Simulation summary

HISS+SOC gives CaPtSiN (P4/nmm) a cell volume per atom of 15.7 Å³/atom. HSE06 predicts that KRbIn2As2O (Cm) has a calculated band-gap energy of 1.47 eV. HSE06 predicts that AlFe2B2 MAB phase has a calculated band-gap energy of 0.00 eV. In experiments on it, the band gap is 0 eV (metallic, no gap). B3PW91 predicts that BeS (P-3m1, no. 164) has a calculated minimum direct band gap of 6.204 eV. r2SCAN gives GaAlAg2S4 (I-4, no. 82) a calculated density of 4.281 g cm⁻³, an avg. NN distance rNN of 2.339 Å, an a of 5.745 Å, a c-axis length of 10.36 Å and a mean Ag-site bond distance (CN = 4) of 2.561 Å. SevenNet-l3i5 (machine-learned potential) predicts that VMoHf2N2 (Pm, no. 6) has a B0 of 226 GPa. r2SCAN+D3(BJ)-ATM predicts that TeSe3O (P1, no. 1) (+2% biaxial strain parallel to (010)) has a cell volume per atom of 26.8 Å³/atom. HSE06 predicts that Au9Pd2Li (P-3m1, no. 164) has a formation energy of -0.19 eV per atom. PBEsol predicts that MgBaB2O5 (C2, no. 5) (remark: without LO-TO splitting) has a top zone-centre optical mode of 1357 cm^-1. HSE06 gives ZrCa6Se8 (Fm-3m, no. 225) a calculated band-gap energy of 2.57 eV. HSE06 gives SnCuIr2 (Fm-3m, no. 225) a DOS within ~0.2 eV of EF of 0.230 states/eV per atom, a Fermi-surface average of vF of 10.05 10⁵ m/s, a G_VRH of 87.72 GPa, a Young's modulus (Voigt–Reuss–Hill average) of 234.1 GPa, an elastic stiffness c11 of 306.4 GPa and an elastic stiffness c12 of 200.1 GPa. PET-OMat-S (machine-learned potential) gives sinoite (Si2N2O) (uniaxially strained by -1.5% along [001]) a cell volume per atom of 12.0 Å³/atom. When unstrained Si2N2O (Cmc21) is measured, the volume is 11.81 Å³/atom (diffraction). r2SCAN predicts that PtHfGe2 (P4/nmm, no. 129) (remark: without LO-TO splitting) has a top zone-centre optical mode of 212 cm^-1. HSE06 predicts that CuNiLa2 (Amm2, no. 38) has a DOS within ~0.2 eV of EF of 0.765 states/eV per atom and a Fermi-surface average of vF of 3.495 10⁵ m/s. HSE12 predicts that ZnAuCsSe2 (Cmme, no. 67) has a calculated band-gap energy of 3.05 eV. vdW-DF3-opt1 gives α-PbO (P4/nmm, no. 129) a cell volume per atom of 19.9 Å³/atom. When it is measured, the volume is 19.65 Å³/atom (30 K, diffraction).